Calculated properties

- AmI6La (#174), (1+1) SL: DFT-PBEsol (remark: doubtful) calculated VBM–CBM gap 0.00 eV
- CaCu2O3 (#59): DFT-HSE06 calculated VBM–CBM gap 0.00 eV
- CuHgMn2Zn6Zr2 (#160), (2+2) SL: DFT-r2SCAN calculated VBM–CBM gap 0.00 eV
- HfTiTe4 (P2/m): r2SCAN+D3(BJ) calculated VBM–CBM gap 0.00 eV
- As4BeGeHgSi (#3), (2+2) SL: DFT-HSE06 calculated VBM–CBM gap 1.12 eV
- CdMgS2 (#122): evGW0@r2SCAN calculated VBM–CBM gap 3.88 eV
- AgLaO2 (#13): DFT-HSE06 calculated VBM–CBM gap 3.03 eV
- wurtzite HgTe: DFT-r2SCAN calculated VBM–CBM gap 0.00 eV; vs measured: HgTe (F-43m): band gap 0 eV (a semimetal, at an unstated temperature)
- BiSeCl (P63mc): rev-vdW-DF2 calculated VBM–CBM gap 1.22 eV
- BaLaCuS3 (P21/m): DFT-HSE06 calculated VBM–CBM gap 1.84 eV
- Ba2Br2CNP (#8): DFT-HSE06 calculated VBM–CBM gap 3.70 eV
- Al2AsSb (#65), (1+1) SL: DFT-r2SCAN calculated VBM–CBM gap 1.31 eV
- Ni4SnU (#216): WC calculated VBM–CBM gap 0.00 eV
- Ag2AuSn (#156): PBEsol+D3(BJ) calculated VBM–CBM gap 0.00 eV
- Nb3In (Pm-3n): SG4 calculated VBM–CBM gap 0.00 eV; vs measured: band gap 0 eV (a metal, no gap)